First-principles data

formula & symmetry & system & lab value & theory & remark & result \\
\hline
(110) GaAlGe surface & No. 216 & 6.6 Å slab & - & r2SCAN & - & surface energy 0.7 J/m² \\
ScTl5S4 & C2/m & - & - & r²SCAN+rVV10 & - & mean spacing of the layers 8.403 Å \\
(100) HfPd$_4$In$_3$ surface & No. 139 & 4.6 Å slab & - & r2SCAN & - & work function 4.5 eV \\
Nb$_2$VAu$_2$ & No. 139 & Nb$_{\mathrm{Au}}^{×}$ center, supercell size: 25 atoms & - & r2SCAN & - & density of states within about 0.4 eV of the Fermi level 0.772 states/eV per atom \\
Fr2TlAlF6 & Fm-3m & (110) surface, 6.4 Å film & - & r2SCAN & - & ionization potential 7.0 eV \\
(100) CaSc$_2$Pd$_2$ surface & No. 127 & 3.9 Å slab & - & r²SCAN+SOC & - & work function 3.4 eV \\
(11$\bar{2}$0) potassium hexahydridosilicate surface & No. 164 & 10.6 Å slab & - & r²SCAN+D4 & - & electron affinity 2.0 eV \\
(100) SrCuGa$_2$Al surface & No. 119 & 10.5 Å slab & - & HSE06 & - & work function 3.7 eV \\
(11$\bar{2}$0) Sr$_2$NiCuP$_2$ surface & No. 187 & 9.9 Å slab & - & r2SCAN & - & work function 3.3 eV \\
BaIn$_2$O$_4$ & No. 227 & V$_{\mathrm{Ba}}^{×}$ center, 28-atom supercell, referenced to the pure elements & - & r2SCAN & - & formation energy 8.7 eV \\
(100) Ti$_7$Nb$_3$ surface & No. 12 & 13.0 Å slab & - & HSEsol & - & work function 3.8 eV \\
Ca6Cu6As3PSb2 & P-6 & - & - & HSE06 & - & computed band gap 0.3 eV \\
4H-silicon carbide & No. 186 & W$_{\mathrm{Si}}$ center (site 1 of 2), 1 of 16 replaced & undoped SiC (4H polytype, P63mc): band gap = 3.26 eV & HSE06 & - & computed widest gap near the Fermi level 1.346 eV; computed gap between filled and empty levels 0.782 eV; net spin moment of the cell 2 μB; largest spin moment on one atom 0.936 μB \\
Rh4Ni & I4/mmm & (001) surface, 18.2 Å film & - & HSE06 & doubtful: it includes the strain energy of another functional's geometry & surface energy 2.8 J/m² \\
CsIn5S8 & C2/m & neutral In vacancy (site 3 of 3), 42-atom cell & - & r2SCAN & - & mean outward shift of the defect site's first shell of neighbours -0.325 Å; largest shift of a host atom 2.068 Å \\
SnGe5SeTe5 & P1 & Bi substituting for Ge (site 4 of 5), 1 in 10 & - & HSE06 & doubtful & substitution energy 0.5 eV \\
(010) BaSr$_2$Ga$_2$Si$_2$ surface & No. 71 & 12.1 Å slab & - & r2SCAN & - & computed band gap 0.0 eV \\
karrooite (MgTi2O5) & Cmcm & Zn substituting for Ti, 1 in 12 & - & DSH & - & computed gap between filled and empty levels 1.746 eV; net spin moment of the cell 2 μB; largest spin moment on one atom 0.727 μB \\
(110) CsAuC$_2$ surface & No. 123 & 13.4 Å slab & - & HSEsol & - & electron affinity 2.5 eV \\
Mo2IrRh5 & Amm2 & neutral Rh vacancy (site 3 of 3), 32-atom cell & - & r2SCAN & - & density of states within about 0.4 eV of the Fermi level 0.751 states/eV per atom \\
(110) Nb$_2$Au$_3$ surface & No. 139 & 6.1 Å slab & - & PBEsol & - & work function 4.5 eV \\
Ti$_2$CoCu & No. 225 & - & - & PET-OMat-S (machine-learned potential) & - & bulk modulus 146 GPa \\
(11$\bar{2}$0) NbMoRuC surface & No. 187 & 4.5 Å slab & - & vdW-DF3-opt1 & - & work function 4.2 eV \\
TaSn$_4$S$_7$Se$_3$ & No. 156 & V$_{\mathrm{Se}}^{×}$ center (site 2 of 3), 45-atom supercell, referenced to the pure elements & - & HSE06+D3(BJ) & doubtful: it includes the strain energy of another functional's geometry & formation energy 1.7 eV \\